DFT results

At the r2SCAN level, GaNiTa (Cmcm) shows a volume of 13.8 Å³ per atom.

According to r2SCAN, InGa2Al10Sb11As2 (C2) has a volume of 28.6 Å³ per atom.

According to r2SCAN, the (130) surface of MgGaAlO4 (Imma) has a surface energy of 1.62 J/m^2.

At the r2SCAN+rVV10 level, CoGaTe3 (P-3m1) shows a bulk elastic modulus of 40 GPa.

According to r2SCAN, NOS₂Y₃ (C2/m) has a mass density of 4.41 g/cm³, an energy relative to competing phases of 7 meV/atom and a cohesion energy of 6.39 eV atom⁻¹.

At the r2SCAN level, ScAlO3 (Pbca) shows a net magnetic moment μ of 0.00 Bohr magnetons per atom.

According to r2SCAN, orthorhombic O₃PrSc has a ΔE_f of -3.77 eV atom⁻¹.

According to HSE06, CuNaO₂ (C2/m) has a calculated minimum direct band gap of 2.86 eV.

At the r2SCAN level, CaLa4O6 (C2/m) shows a ΔE_f of -3.26 eV atom⁻¹.

As measured, AgCl (Fm-3m) has a band gap of 3.0 eV. At the HSE06 level, TlI-type AgCl (Cmcm) shows a calculated E_g of 1.86 eV.

According to r2SCAN+U, Cs₆Ni₅O₁₁ (P-1) has a shear elastic modulus of 6 GPa and a Young's modulus of 16 GPa.

At the r2SCAN, from the Fermi surface level, LuHf3C4 (Cmmm) shows a directionally averaged Drude plasma energy of 5.20 eV.

At the r2SCAN level, Ga₂H₃NbSbTi₈ (P4/mmm) shows a ΔE_f of -0.43 eV atom⁻¹.

At the r2SCAN level, ordered Zr₀.₂₅Ti₀.₇₅N (Cmmm) shows a ΔE_f of -1.90 eV atom⁻¹.

According to HSE06, B₃In₂Se₃ (P-1) has a calculated E_g of 1.18 eV.

According to a model fitted to full electron-phonon transport (PBEsol, on bands fitted to HSE06's), ordered Mg₀.₇₅Hg₀.₂₅S (P-43m) has a peak directionally averaged thermoelectric power factor for electrons, predicted by a model fit to full matrix elements of 3.1 μW/(cm K²).